Simulation summary

Task: estimate the r2SCAN+rVV10 result for NiSi2 (Fm-3m) (-1.5% biaxial strain in the (110) plane).
Answer: density of states within about 0.2 eV of the Fermi level 0.270 states/eV per atom, mean Fermi velocity 6.411 10⁵ m/s, Drude plasma energy (mean over directions) 5.377 eV, resistivity times mean free path, ρλ (mean over directions) 13.54 10⁻¹⁶ Ω m², energy relative to the unstrained cell 5.666 meV/atom and mean in-plane stress, positive in tension -4.567 GPa
Experimentally, unstrained NiSi2 (Fm-3m) has a plasma energy of 4.6 eV (Drude fit to optical constants).

Q: What does GGA-PBEsol give for rhombohedral Sc3Sb2 (R-3m) (lattice parameters set to Sc3Bi2 values)?
A: The lowest optical phonon at the zone centre (negative if imaginary) is 49.71 cm⁻¹.